Calculated properties

When Ba2FeNbO6 (No. 123) (under biaxial strain of -3% in the (001) plane) is calculated with DFT-PBEsol (remark: not the ground state), the lattice constant a is 3.871 Å, the lattice parameter c is 8.519 Å, the density ρ is 6.755 g/cm³, the average nearest-neighbour interatomic distance is 2.108 Å, the shortest Fe–X distance (X in the first shell) is 1.936 Å and the largest Fe–ligand distance in the first coordination shell is 2.279 Å.

When ZrTaNb2N4 (P-6m2) is calculated with DFT-r2SCAN, the lattice constant a is 3.008 Å, the lattice parameter c is 11.18 Å, the density ρ is 9.742 g/cm³, the average nearest-neighbour interatomic distance is 2.209 Å, the shortest Ta–X distance (X in the first shell) is 2.217 Å and the largest Ta–ligand distance in the first coordination shell is 2.217 Å.

When TaAsBr (No. 160) (pressurized to 1 GPa) is calculated with rev-vdW-DF2, the lattice constant a is 3.182 Å, the lattice parameter c is 42.81 Å, the density ρ is 8.912 g/cm³ and the average nearest-neighbour interatomic distance is 2.687 Å.

When CdMnTe2 (No. 8) is calculated with DFT-PBEsol, the lattice constant a is 7.699 Å, the unit-cell parameter b is 4.513 Å, the lattice parameter c is 7.738 Å, the density ρ is 5.531 g/cm³, the average nearest-neighbour interatomic distance is 2.704 Å and the β angle of the conventional unit cell is 109.4 deg.

When AlNbAs2Cl2 (P2/m) (at 2 GPa) is calculated with r2SCAN+D3(BJ), the lattice constant a is 6.018 Å, the unit-cell parameter b is 2.993 Å, the lattice parameter c is 6.614 Å, the density ρ is 4.788 g/cm³, the average nearest-neighbour interatomic distance is 2.518 Å and the shortest Al–X distance (X in the first shell) is 2.534 Å.

We ran DFT-PBE on Mn2Ta2O7 (No. 227) (spins antiparallel between neighbouring (001) planes) and found that its lattice constant a is 10.34 Å, its density ρ is 7.006 g/cm³ and its average nearest-neighbour interatomic distance is 2.047 Å.

When Ga6P2As3Sb (No. 8) is calculated with DFT-r2SCAN, the lattice constant a is 14.89 Å, the unit-cell parameter b is 3.998 Å, the lattice parameter c is 9.566 Å, the density ρ is 5.014 g/cm³, the average nearest-neighbour interatomic distance is 2.419 Å and the β angle of the conventional unit cell is 105.9 deg.

We ran DFT-PBE on Pb2SSe (No. 166) and found that its lattice constant a is 4.321 Å, its lattice parameter c is 21.17 Å, its density ρ is 7.644 g/cm³, its average nearest-neighbour interatomic distance is 3.037 Å, its shortest Pb–X distance (X in the first shell) is 3.017 Å and its largest Pb–ligand distance in the first coordination shell is 3.095 Å.

When FeWO4 (P2/c) is measured, a = 4.742, b = 5.716, c = 4.971 Å (single crystal, 300 K, single-crystal XRD, on the paper's own axes) and the density is 7.51 g/cm³ (ferberite, natural mineral). When ferberite (FeWO4) is calculated with DFT-PBEsol, the lattice constant a is 4.647 Å, the unit-cell parameter b is 5.660 Å, the lattice parameter c is 4.931 Å, the density ρ is 7.777 g/cm³, the average nearest-neighbour interatomic distance is 1.896 Å and the β angle of the conventional unit cell is 90.42 deg.

When PbSnPF (No. 38) (pressurized to 2 GPa) is calculated with DFT-PBEsol, the lattice constant a is 3.739 Å, the unit-cell parameter b is 3.715 Å, the lattice parameter c is 12.27 Å, the density ρ is 7.323 g/cm³, the average nearest-neighbour interatomic distance is 2.596 Å and the shortest P–X distance (X in the first shell) is 2.483 Å.

When WMoS2Se2 (No. 8) (under biaxial strain of -1.5% in the (100) plane) is calculated with r2SCAN+D3(BJ), the lattice constant a is 12.99 Å, the unit-cell parameter b is 3.188 Å, the lattice parameter c is 11.03 Å, the density ρ is 7.374 g/cm³, the average nearest-neighbour interatomic distance is 2.431 Å and the shortest S–X distance (X in the first shell) is 2.380 Å.

When a two-dimensional crystal of PbO (uniaxially strained by +1% along a shortest lattice vector) is calculated with DFT-PBEsol, the lattice constant a is 4.764 Å, the unit-cell parameter b is 5.491 Å, the average nearest-neighbour interatomic distance is 2.227 Å, the vertical distance between the top and bottom atoms is 2.706 Å, the shortest O–X distance (X in the first shell) is 2.227 Å and the largest O–ligand distance in the first coordination shell is 2.479 Å.